DFT results

At the SevenNet-l3i5 (machine-learned potential) level, orthorhombic intermetallic V3Pd [Cmmm] shows an atomic volume of 13.9 A^3/atom. In the lab, V3Pd (Pm-3n) shows a volume of 13.96 Å³/atom (diffraction).